Calculated properties

Within GGA-PBEsol, L12 Pt3Ag (Pm-3m) (+2.4% biaxial strain in the (001) plane) is found to have a DOS within ~0.2 eV of EF of 0.910 states/eV per atom, a mean magnitude of the group velocity on the Fermi surface of 4.206 10⁵ m/s and a mean biaxial stress (tension positive) of 3.937 GPa.
GaSb (R-3m) was studied in PET-OMat-S (machine-learned potential), where its E − EZB equals 66.70 meV atom⁻¹.
Within r²SCAN, Ag₂ZnSnS₂Se₂ (Fmm2, #42) is found to have a theoretical smallest valence-to-conduction band gap at the same k-point of 0.257 eV.
V₄MoC₄ (I4/m, #87) was studied in SG4, where its ΔEf equals -0.53 eV/atom.
Within HSE12, Li₅AgCu₄ (Cmmm, #65) (-1.5% uniaxial deformation along [100]) is found to have a DOS within ~0.2 eV of EF of 0.246 states/eV per atom, a total energy per atom referenced to zero strain of 0.710 meV atom⁻¹ and a uniaxial tensile stress (negative in compression) of -1.078 GPa.
Cr₅Al₄Si (P4/mmm, #123) was studied in SevenNet-0 (machine-learned potential), where its elastic stiffness c44 equals 76.76 GPa, its VRH Poisson's ratio equals 0.341, its longitudinal wave speed cL in a polycrystal equals 7.361 km s⁻¹, its polycrystalline transverse sound velocity equals 3.620 km s⁻¹ and its Debye characteristic temperature from elastic data equals 516.2 K.
Within r²SCAN, Sc₄Te₅S (P1̄, #2) is found to have a mean interatomic distance between tellurium and its 4 nearest neighbouring atoms of 2.920 Å.
Within r²SCAN, C54 titanium digermanide (-0.5% uniaxial deformation along [001]) is found to have a distance from Ti to its farthest first-shell neighbor of 2.918 Å and an avg. transverse strain εT of 0.130 %.
Cd₄Zn₃S₇ (R3m, #160) was studied in GGA-PBEsol, where its V/N equals 22.3 Å3/atom.
Within GGA-PBEsol, LiTiPdAl (F4̄3m, #216) is found to have a ΔEf of -0.60 eV/atom.
Within GGA-PBEsol, CuIn₂AsSe₂ (I4̄m2, #119) (remark: without LO-TO splitting) is found to have a highest phonon wavenumber at q = 0 (without LO–TO splitting) of 219 cm-1.
Within HSE, SrZn₄Pd (P6̄m2, #187) is found to have a theoretical energy gap of 0.00 eV.
YGa2Ge2 (P-3m1) was studied in GGA-PBEsol, where its bulk modulus equals 73 GPa.
Within PET-OMat-S (machine-learned potential), Ti₂P₂TeSe (Imm2, #44) is found to have a ΔEf of -0.77 eV/atom.
NiGaAs (P4/nmm, #129) was studied in HSE, where its theoretical energy gap equals 0.00 eV.
MnGaSn (I4mm, #107) (+1.5% biaxial strain parallel to (001), zero out-of-plane strain) was studied in HISS, where its net spin moment equals 0.00 Bohr magnetons per atom.
Au₂InSnBiSb (P4̄m2, #115) was studied in GGA-PBEsol, where its V/N equals 25.5 Å3/atom.
Experiment gives CaFeO3 (Pnma) an ordered moment of 3.5 μB (for Fe, the larger of two Fe moments, in a spiral model, at 15 K, by neutron diffraction, on a powder). cubic calcium ferrate(IV) was studied in PBEsol+SOC, where its DOS within ~0.2 eV of EF equals 0.234 states/eV per atom, its largest local spin magnetic moment μ_spin equals 2.684 μ_B and its largest single-atom μ_orb (magnitude) equals 0.017 μ_B.
MgAg₂SbS₄ (I4̄2m, #121) was studied in r²SCAN, where its ΔEf equals -0.48 eV/atom.
half-Heusler TiPtGe (F-43m) was studied in GW (G0W0 from HSE06), where its theoretical energy gap equals 1.45 eV.
Within GGA-PBEsol, Ba₂HgGe (Fm3̄m, #225) is found to have a ΔEf of -0.57 eV/atom.
MgScZr (I4mm, #107) was studied in GGA-PBEsol (remark: without LO-TO splitting), where its highest phonon wavenumber at q = 0 (without LO–TO splitting) equals 237 cm-1.
Within HSE, Cu₃SbS₄ (P4̄3m, #215) is found to have a Voigt–Reuss–Hill shear modulus of 30.33 GPa, a Young's modulus (Voigt–Reuss–Hill average) of 79.59 GPa, an elastic stiffness c11 of 95.12 GPa, an elastic stiffness c12 of 58.40 GPa, an elastic stiffness c44 of 42.45 GPa and a VRH Poisson's ratio of 0.312.
In₂BiSbS₂ (Cm, #8) (under uniaxial strain of -3% in the [010] direction, other dimensions fixed) was studied in SevenNet-0+D3(BJ) (machine-learned potential), where its total energy per atom referenced to zero strain equals 2.466 meV atom⁻¹ and its uniaxial tensile stress (negative in compression) equals -1.034 GPa.
CaC₄Se₄ (I4₁/amd, #141) was studied in r²SCAN+D3(BJ) (remark: doubtful), where its average ε∞ equals 6.936 and its mean long-wavelength refractive index equals 2.634.
Within rVV10, GaCl₂Br (C2/m, #12) (at 4.5 GPa) is found to have a lowest zone-center optical phonon frequency (negative if imaginary) of -34.82 cm-1.
Within r²SCAN, CaAgAl₆ (P4/mmm, #123) is found to have a ΔEf of -0.15 eV/atom.
MgAl₂GeN₄ (I4̄2m, #121) was studied in PET-MAD-S 1.6 (machine-learned potential), where its elastic stiffness c44 equals 174.6 GPa, its VRH Poisson's ratio equals 0.241, its longitudinal wave speed cL in a polycrystal equals 9.312 km s⁻¹, its polycrystalline transverse sound velocity equals 5.442 km s⁻¹ and its Debye characteristic temperature from elastic data equals 806.4 K.
Zr₄N (Pm3̄m, #221) was studied in GGA-PBEsol (remark: without LO-TO splitting), where its highest phonon wavenumber at q = 0 (without LO–TO splitting) equals 493 cm-1.
Within GGA-PBEsol, WTaNbMo₃ (Cmm2, #35) is found to have a longitudinal wave speed cL in a polycrystal of 5.510 km s⁻¹, a polycrystalline transverse sound velocity of 2.800 km s⁻¹ and a Debye characteristic temperature from elastic data of 370.3 K.
Within PET-OMAD-S+D3(BJ) (machine-learned potential), MgIn₄As₄Se (R3m, #160) (remark: without LO-TO splitting) is found to have a highest phonon wavenumber at q = 0 (without LO–TO splitting) of 317 cm-1.
Pt3NbSe2Te6 (P3m1) was studied in rVV10, where its DOS within ~0.4 eV of EF equals 0.630 states/eV per atom.